| Crystal | Symmetry | expt. | Theory | Remark | Incompressibility [GPa] |
|---|---|---|---|---|---|
| silver | Fm$\bar{3}$m, cubic | bulk modulus 103.6 GPa | revPBE | - | 79 |
| rock salt niobium carbide | Fm$\bar{3}$m, cubic | bulk modulus 320 GPa (298 K, isothermal) | optB86b-vdW | - | 310 |
| dwornikite (NiSO$_{4}$·H$_{2}$O) | - | bulk modulus 60 GPa (monoclinic kieserite type (alpha), high-pressure crystallography) | rev-vdW-DF2, Reuss's bound, as under hydrostatic pressure | - | 65 |
| Li2B4O7 | I41cd | - | r²SCAN+rVV10, Reuss's bound, as under hydrostatic pressure | - | 42 |
| zircon-type bismuth vanadate | - | BiVO4 (C2/c): bulk modulus 150 GPa | B3LYP | - | 114 |
| beta-gallium oxide | - | bulk modulus 185 GPa (β, 298 K, Voigt average of measured single-crystal stiffnesses) | PBE0 | - | 183 |
| triclinic copper tungstate | - | bulk modulus 139 GPa (triclinic cuproscheelite, high-pressure powder x-ray diffraction) | RPBE | it relaxed far from the starting structure | 53 |
| BaMn$_{2}$P$_{2}$ | I4/mmm, tetragonal | - | optB88-vdW | - | 57 |
| matlockite-type lead fluorobromide | - | - | AM05, Reuss's bound, as under hydrostatic pressure | - | 11 |
| orthorhombic zinc monoantimonide | Pbca, orthorhombic | bulk modulus 54.75 GPa (single crystal, 300 K, Hill average of ultrasonic elastic constants) | vdW-DF2 | - | 30 |
| A15 Mo3Si | Pm-3n | - | revTPSS | - | 270 |
| bixbyite indium oxide | - | bulk modulus 194.24 GPa (cubic) | revPBE | - | 134 |
| CuSe$_{3}$Br | Pmna, orthorhombic | - | r²SCAN+rVV10, Reuss's bound, as under hydrostatic pressure | - | 18 |
| beta-silicon carbide | - | bulk modulus 225 GPa (zinc blende (3C, beta), quoted earlier experiment) | BLYP | - | 198 |
| PdCrO$_{2}$ delafossite | - | - | optB86b-vdW, Reuss's bound, as under hydrostatic pressure | - | 160 |
| CeSn$_{3}$ | Pm$\bar{3}$m, cubic | bulk modulus 54.3 GPa (Cu3Au type) | DFT-PBEsol | - | 69 |